HSE run on NbCrN2 [P4/mmm], +3% uniaxial strain along [100] finished: largest spin moment on one atom = 3.032 μB
LDA run on CaMnAsBi [I4/mmm], +4.5% biaxial strain in the (001) plane finished: largest spin moment on one atom = 4.048 μB
GGA-PBEsol run on NaFeO2 (sodium ferrite) [C2/m], -1% biaxial strain in the (001) plane finished: largest spin moment on one atom = 3.609 μB, energy relative to the unstrained cell = 2.124 meV/atom [experimental value: unstrained NaFeO2 (β, Pna21): ordered moment 4.2 μB (for Fe, 290 K)]
GGA-PBE run on TmVO4 [I41/amd], -2% uniaxial strain along [110] finished: largest spin moment on one atom = 1.855 μB, energy relative to the unstrained cell = 1.212 meV/atom, uniaxial stress, positive in tension = -1.367 GPa
GGA-PBEsol run on ordered Cu2Sn0.5Si0.5O4 [I-4] finished: largest spin moment on one atom = 0.508 μB
r²SCAN run on Mn3Sn [P63/mmc], +1.6% biaxial strain in the (0001) plane finished: largest spin moment on one atom = 2.764 μB [experimental value: unstrained Mn3Sn (P63/mmc): ordered moment 3 μB (for Mn, by neutron diffraction)]
MS2 run on LiCoPO4 (lithium cobalt phosphate) [I-4] finished: largest spin moment on one atom = 2.677 μB [experimental value: LiCoPO4 (olivine, orthorhombic, Pnma): ordered moment 3.54 μB (single crystal, for Co, 2 K, single-crystal neutron diffraction)]
HSEsol run on CdCl2-type nickel chloride finished: largest spin moment on one atom = 1.617 μB [experimental value: ordered moment 2.11 μB (for Ni)]
r²SCAN run on Li6V7O14 [P-1] finished: largest spin moment on one atom = 1.770 μB
GGA-PBE run on TaVSe5 [I4mm] (remark: doubtful) finished: largest spin moment on one atom = 0.281 μB
PBE+U run on Rb2Co2Si2O7 [P-31m] finished: largest spin moment on one atom = 2.740 μB
GGA-PBEsol run on Ru3Co [P-6m2], +1% biaxial strain in the (0001) plane finished: largest spin moment on one atom = 0.000 μB, energy relative to the unstrained cell = 6.791 meV/atom
AM05+U run on Li2MnV3O8 [R3m], at 2 GPa, started as R3m finished: largest spin moment on one atom = 4.486 μB
r²SCAN run on FeCoSb2O8 [Imm2] finished: largest spin moment on one atom = 4.100 μB
r²SCAN run on weberite-type Ag2NiGaF7 finished: largest spin moment on one atom = 1.760 μB
GGA-PBE run on Ta3Co5Si2 [P4/mbm] finished: largest spin moment on one atom = 0.140 μB